PBE gives tetragonal ordered Hf0.5Zr0.5SiS4 (space group I-4m2, #119) a hole mass (harmonic mean over directions) of 1.015 m_e. SevenNet-0 (machine-learned potential) predicts that BaFe2NbO6 (space group R3) has a shear modulus (Hill average) of 28.33 GPa, a Young's modulus (Hill average) of 77.17 GPa, an elastic constant C11 of 154.6 GPa, an elastic constant C12 of 75.96 GPa, an elastic constant C13 of 58.85 GPa and an elastic constant C33 of 144.7 GPa. PBE gives orthorhombic NaLi2F3 (space group Immm, #71) (at 6 GPa) a volume of 9.3 Å³ per atom. GFN1-xTB (tight binding) predicts that hexagonal B2NP (space group P-6m2, #187) (at 6 GPa) (remark: doubtful: it relaxed to a cell whose proportions differ from the given one's by over 8%) has a hole mass (harmonic mean over directions) of 0.205 m_e. LDA gives zinc-blende gallium antimonide (space group F-43m, #216) (+3% uniaxial deformation along [111], cell otherwise fixed) a lowest optical phonon at the zone centre (negative if imaginary) of 217.5 cm⁻¹. BKS (force field) gives SiO2 (space group Pna21) (+1.6% uniaxial strain along [001], other dimensions held) (remark: doubtful: it relaxed to a cell whose proportions differ from the given one's by over 8%; without LO-TO splitting) a top optical phonon of 1254 cm⁻¹. Experiment gives unstrained SiO2 (rutile (stishovite), P42/mnm) a highest zone-centre phonon of 967 cm⁻¹ (Raman scattering). PET-OMat-S (machine-learned potential) gives cubic ordered Ga0.25Sc0.75N (space group P-43m, #215) a bulk modulus of 144 GPa. WC gives cubic MoOS (space group F-43m, #216) a net moment of 0.67 μB per atom.